Calculated properties

hybrid DFT (HSE06) predicts that CuIrTe2 (P3m1) has a theoretical bandgap of 0.00 eV. DFT (r2SCAN) predicts that rhombohedral CoGeF6 (R-3, No. 148) has a theoretical bandgap of 2.02 eV. hybrid DFT (HSE06) predicts that Li2Sr2O3 (I213) has a theoretical bandgap of 3.74 eV. hybrid DFT (HSE06) predicts that chalcopyrite LiInSe2 (I-42d) has a theoretical bandgap of 2.61 eV. When LiInSe2 (Pna21) is measured, the band gap is 2.8 eV (295 K, optical absorption). hybrid DFT (HSE06) predicts that AgLuS2 (I41md) has a theoretical bandgap of 1.90 eV. hybrid DFT (HSE06) predicts that MnSnO2(OH)2 (Pc) has a theoretical bandgap of 2.57 eV. hybrid DFT (HSE06) gives monoclinic CrNbVO6 (Pc, No. 7) a theoretical bandgap of 2.61 eV. hybrid DFT (HSE06) gives tetragonal PbMg2F6 (P4/mmm, No. 123) a theoretical bandgap of 6.73 eV. hybrid DFT (HSE06) gives orthorhombic NaScI4 (Cmcm, No. 63) a theoretical bandgap of 3.87 eV. DFT (r2SCAN) gives orthorhombic NiTaS2 (Pnma, No. 62) (NSP calculation) a theoretical bandgap of 0.00 eV. an optimally tuned hybrid with spin-orbit coupling predicts that Ba3Bi2Si3O12 (P-3) has a theoretical bandgap of 5.14 eV. DFT (r2SCAN) gives trigonal Ba8Sr4Au3 (P-3m1, No. 164) a theoretical bandgap of 0.00 eV. hybrid DFT (HSE06) gives Na7Ca4Bi5 (I-4) a theoretical bandgap of 1.26 eV. DFT (r2SCAN) predicts that tetragonal ThMnCoSb2 (I4/mmm, No. 139) has a theoretical bandgap of 0.00 eV. DFT (r2SCAN) gives triclinic Na2Fe3O6 (P-1, No. 2) a theoretical bandgap of 0.95 eV. hybrid DFT (HSE06) gives monoclinic K2BiBr6 (P2_1/c, No. 14) a theoretical bandgap of 0.00 eV. an optimally tuned hybrid with spin-orbit coupling gives orthorhombic TlCuHfSe3 (Cmcm, No. 63) a theoretical bandgap of 1.24 eV. an optimally tuned hybrid predicts that Sc2(SO4)3 (R-3c) has a theoretical bandgap of 9.03 eV. DFT (r2SCAN) predicts that tetragonal Ba3IBr2F3 (P4/nmm, No. 129) has a theoretical bandgap of 4.47 eV. an optimally tuned hybrid with spin-orbit coupling gives cubic LiYTe2 (Fd-3m, No. 227) a theoretical bandgap of 1.75 eV. DFT (r2SCAN) gives cubic TiB4CO6 (F-43m, No. 216) a theoretical bandgap of 2.11 eV. r²SCAN+rVV10 gives orthorhombic NbC10F5 (Cmmm, No. 65) a theoretical bandgap of 0.00 eV. DFT (r2SCAN) predicts that B2 ScIr (Pm-3m) has a theoretical bandgap of 0.00 eV. HSEsol gives Cs2AgCl4 (P4/mmm) a theoretical bandgap of 1.70 eV. DFT (r2SCAN) gives monoclinic EuGa2H8 (C2/m, No. 12) a theoretical bandgap of 0.32 eV. DFT (r2SCAN) gives orthorhombic VMnGe (Pmmn, No. 59) a theoretical bandgap of 0.00 eV. r²SCAN+rVV10 predicts that permingeatite (Cu3SbSe4) has a theoretical bandgap of 0.00 eV. In the lab, it shows a band gap of 0.3 eV (direct, approximate). hybrid DFT (HSE06) predicts that ScVH4 (P4/mmm) has a theoretical bandgap of 0.00 eV. hybrid DFT (HSE06) predicts that tetragonal K2NiFeO4 (I-4, No. 82) has a theoretical bandgap of 2.85 eV. hybrid DFT (HSE06) predicts that trigonal Y2O2(CN2) (P-3m1, No. 164) has a theoretical bandgap of 5.23 eV. r²SCAN+rVV10 gives Ge2OsI6 (C2/m) a theoretical bandgap of 0.29 eV. an optimally tuned hybrid with spin-orbit coupling predicts that tetragonal Cs2MgSiTe4 (I-42m, No. 121) has a theoretical bandgap of 2.62 eV.